DFT results

formula, symmetry, system, theory, remark, atomic volume [Å^3/atom], experiment
ordered SnS₀.₇₅Se₀.₂₅Te, "P3m1, no. 156", -, PBE+D3(BJ), -, 26.6, -
SnPtSe₄, "P-3m1, no. 164", -, PBE+D3(BJ), -, 22.5, -
zinc-blende BP, "F-43m, no. 216", -, PBE+D3, -, 11.6, volume = 11.68 Å³/atom (diffraction)
hcp Ti, -, uniaxially strained by +1.5% along [0001], GFN1-xTB (tight binding), -, 18.4, unstrained Ti (P63/mmc): volume = 17.66 Å³/atom (diffraction)
Ta₂W₃VC₆, "Cm, no. 8", (010) in-plane biaxial strain of -1%, PET-MAD-S 1.6 (machine-learned potential), -, 10.5, -
CrMoN₂, "P4/mmm, no. 123", -, MACE-MPA-0 (machine-learned potential), -, 9.6, -
W₂MoSi₆, "C222, no. 21", (001) in-plane biaxial strain of -0.5%, PBE, -, 13.5, -
TiMo3S8, P-6m2, -1% biaxial strain in the (0001) plane, GFN1-xTB (tight binding), doubtful: it relaxed to a cell whose proportions differ from the given one's by over 8%, 17.5, -
GaBNSb, Pmm2, at 6 GPa, rev-vdW-DF2, -, 15.0, -
MoGa₂, "P6₃/mmc, no. 194", -, r²SCAN, -, 16.6, -
HfTiGe2, Amm2, +3% biaxial strain in the (001) plane, PET-OMAD-S (machine-learned potential), -, 17.4, -
Cu2CN2, I4/mmm, -1.5% biaxial strain in the (100) plane, MACE-MPA-0 (machine-learned potential), -, 12.4, -